Calculated properties

* Fe2Co3Ni3 (P-4m2), +1.5% biaxial strain in the (001) plane: GGA-PBEsol calculated electronic band gap 0.0 eV
* hexagonal WSi2 (P6222): WC (remark: doubtful: so small a gap may close between the k-points) calculated electronic band gap 0.0 eV [experiment: WSi2 (hexagonal, P6222): band gap = 0.4 eV (film, thermal gap from intrinsic region above 800 K, metastable phase, sheet resistivity vs temperature)]
* TaAsO (P2₁/c, #14): SCAN calculated electronic band gap 0.0 eV
* WNbAl₁₀ intermetallic (P312, #149), uniaxial [0001] strain of -1%: GGA-PBEsol calculated electronic band gap 0.0 eV
* GaSbSeTe2, sheet, on the lattice of InSbSeTe2: HSE03 calculated electronic band gap 0.6 eV
* CuAu-ordered GaAs₀.₅P₀.₅, -4.5% biaxial strain in (001), no Poisson relaxation: r2SCAN+D3(BJ) calculated electronic band gap 1.2 eV [experiment: unstrained GaAs0.5P0.5 (alloy, F-43m): band gap = 2.05 eV]
* zinc lead oxide ZnPbO₂ (P4mm, #99), under an applied pressure of 3 GPa: HSE06@PBE calculated electronic band gap 2.7 eV
* Sn₄C₉Si₃ (P3m1, #156): DFT-LDA calculated electronic band gap 0.0 eV
* monoclinic WP₂, uniaxial [001] strain of +2.4%: SCAN calculated electronic band gap 0.0 eV [experiment: unstrained WP2 (Cmc21): band gap = 0 eV (a metal, no gap)]
* ordered Hg₀.₂₅Cd₀.₇₅S₀.₅Se₀.₅ (P3m1, #156), biaxial ε∥ = +3%, (0001) plane: HSE06@PBE calculated electronic band gap 1.0 eV
* GeSb₂Se₂Te₂, two-dimensional structure: HSE (remark: doubtful: the step to a band edge, which was taken from another method's bands, may not hold here) calculated electronic band gap 0.4 eV
* zinc manganese selenide ZnMn₂Se₄ (Fd3̄m, #227), biaxial ε∥ = -1.2%, (001) plane: GGA-PBE calculated electronic band gap 0.0 eV
* AlGaN2 (R-3m), on the lattice of ScGaN2: revPBE calculated electronic band gap 0.8 eV
* SrZrAg₂Pb₂ intermetallic (P6̄2m, #189), under an applied pressure of 2 GPa: GGA-PBE calculated electronic band gap 0.0 eV
* alpha-cristobalite-like CO2 (P41212), at 4 GPa: PBE0@PBE calculated electronic band gap 9.8 eV
* Zn6S5Se (P3m1): HSE06@PBE calculated electronic band gap 2.5 eV